Computed values

vdW-DF-cx gives anti-NiAs-type niobium nitride (at 10 GPa) an electronic DOS in a window of about ±0.2 eV centered on the Fermi energy of 0.194 states/eV per atom and a Fermi velocity averaged over the Fermi surface of 4.787 10⁵ m/s.
DFT-PBE gives TaTiN2 [P-6, #174] (+1.5% biaxial strain in the (0001) plane) an electronic DOS in a window of about ±0.4 eV centered on the Fermi energy of 0.374 states/eV per atom.
PBE+D3(BJ) gives ordered Mg0.375Zn0.625O [P3m1, #156] (P3m1 order with 25% unlike pairs) (remark: doubtful: it includes the strain energy of another functional's geometry) a ΔE relative to the P3m1 ordered structure (12% unlike pairs) of -1.136 meV per atom.
GFN1-xTB (tight binding) predicts that SnGe4Si [Imm2] (-1% biaxial strain in the (001) plane) has an energy difference ΔE with respect to the unstrained lattice of 1.543 meV per atom and a ⟨σ_∥⟩ (tension positive) of -0.992 GPa.
MACE-MPA-0 (machine-learned potential) predicts that CuHg3 [Pm-3m] has a heat of formation of 0.26 eV per atom.
vdW-DF-C09 predicts that In3GaSbBi3 [Pmm2, #25] (-1% uniaxial strain along [100]) has a volume of 28.7 A^3/atom.
PET-MAD-S 1.6 (machine-learned potential) predicts that Ti2NbVSi4 [Pmmm, #47] (-3% biaxial strain in the (001) plane) has an energy difference ΔE with respect to the unstrained lattice of 13.98 meV per atom and a ⟨σ_∥⟩ (tension positive) of -5.351 GPa.
DFT (r2SCAN) predicts that MnPtAs [P-62m, #189] (no spin) (remark: doubtful) has an electronic DOS in a window of about ±0.4 eV centered on the Fermi energy of 1.534 states/eV per atom.
SevenNet-0 (machine-learned potential) gives MgPbGe2N4 [Cm, #8] a volume of 14.4 A^3/atom.
As measured, GeBi4Te7 (P-3m1) has a band gap of 0.22 eV (0 K, intrinsic conductivity against temperature). PBE0 predicts that GeBi4Te7 [P-3m1, #164] has a calculated band gap of 1.29 eV.
DFT-PBEsol gives Mg3ZnO4 [Pm-3m] a volume of 9.4 A^3/atom.
PET-MAD-S 1.6 (machine-learned potential) predicts that GaAlBN3 [P3m1, #156] has an incompressibility of 230 GPa.
DFT (r2SCAN) predicts that ordered MgS0.8Se0.2 [I-4m2, #119] has a heat of formation of -1.61 eV per atom.
DFT (r2SCAN) predicts that FeCoPt2 [Fm-3m, #225] (remark: not the ground state) has an electronic DOS in a window of about ±0.2 eV centered on the Fermi energy of 0.680 states/eV per atom, a Fermi velocity averaged over the Fermi surface of 4.237 10⁵ m/s, a spin polarization near the Fermi level of -60.16 % and a largest atomic spin magnetic moment of 3.342 μ_B.
DFT-PBEsol gives willemite-II Si3N4 [I-43d] (+2% biaxial strain in the (001) plane) an energy difference ΔE with respect to the unstrained lattice of 8.473 meV per atom and a ⟨σ_∥⟩ (tension positive) of 7.223 GPa.
DFT-PBE predicts that C2Si [P3m1, #156] has an elastic-constant Debye temperature T_D of 1241 K.
DFT (r2SCAN) predicts that ordered In0.75Al0.125Ga0.125Te [Amm2, #38] has a hole effective mass (harmonic mean over directions) of 0.373 m₀.
DFT (r2SCAN) gives PtPdNi2Si4 [Pm, #6] a volume of 13.5 A^3/atom.
DFT-PBE predicts that ordered In0.5Ga0.5As0.5Sb0.5 [R3m, #160] has a heat of formation of -0.21 eV per atom.
DFT-PBE predicts that LuNbO4 [P21] has a m_e* of 1.68 m₀.
SevenNet-l3i5 (machine-learned potential) gives NbRu3O8 [Cmmm, #65] (-2% biaxial strain in the (100) plane) a volume of 10.9 A^3/atom.
PET-OMat-S (machine-learned potential) gives NiAgCu4 [Cm, #8] a volume of 12.6 A^3/atom.
DFT-PBE gives CaFe2S4 [I4_1/amd, #141] a ρ_calc of 3.590 g/cm^3, an average nearest-neighbor distance of 2.379 Å, a lattice parameter along the a axis of 6.804 Å, a c of 11.19 Å and a mean distance d_avg of the 4 nearest atoms from the S site of 2.414 Å.
SevenNet-0 (machine-learned potential) gives Hg4Se3Te [P3m1] an incompressibility of 39 GPa.